DFT results

* TiSSe [Pnma, No. 62], on the lattice of ZrSSe: GW (G₀W₀@r2SCAN) theoretical lowest direct band-gap energy E_dir 1.302 eV
* N [P63/mmc]: B1WC theoretical lowest direct band-gap energy E_dir 9.034 eV; vs lab value: N2 (Pa-3): optical gap = 8.5 eV (film, 6 K, VUV absorption)
* SrSiNb2O8 [C2/m, No. 12]: DFT-r2SCAN theoretical lowest direct band-gap energy E_dir 4.862 eV
* ordered In0.5Al0.5Sb [P-4m2, No. 115], +1.6% biaxial strain in the (001) plane: DD-RSH-CAM (remark: doubtful: the k-mesh, or the interpolation on it, may be too coarse) theoretical lowest direct band-gap energy E_dir 0.913 eV
* AuInO2 [R-3m]: DFT-HSE06 theoretical lowest direct band-gap energy E_dir 2.497 eV, modulus of rigidity (Hill average) 40.05 GPa, polycrystalline Young's modulus (Hill) 109.7 GPa, second-order elastic constant C11 187.4 GPa, second-order elastic constant C12 80.70 GPa, second-order elastic constant C13 109.5 GPa
* GaAl4BP6 [Cm]: rMS-RPBEl theoretical lowest direct band-gap energy E_dir 1.414 eV
* BaAgAuF6 [C2], +6.75% shear strain between [001] and [010]: revPBE0 theoretical lowest direct band-gap energy E_dir 3.403 eV, ΔE vs. the undeformed cell -2.255 meV per atom, shear stress τ -0.392 GPa
* Na2MgSnSe4 [I-4, No. 82]: HISS theoretical lowest direct band-gap energy E_dir 3.115 eV
* scheelite-type YVO4, -1% uniaxial strain along [001]: PBE0 theoretical lowest direct band-gap energy E_dir 5.141 eV; vs lab value: YVO4 (I41/amd): optical gap = 3.78 eV (at an unstated temperature, by optical absorption, on a single crystal)
* SrGa2Se2Te2 [Cccm, No. 66], on the lattice of BaGa2Se2Te2: DFT-PBEsol theoretical lowest direct band-gap energy E_dir 1.068 eV
* tetragonal KNbO3: DFT-HSE06 theoretical lowest direct band-gap energy E_dir 3.912 eV
* HfZr2PbO8 [I-42m, No. 121], at 7.5 GPa: r2SCANh theoretical lowest direct band-gap energy E_dir 3.595 eV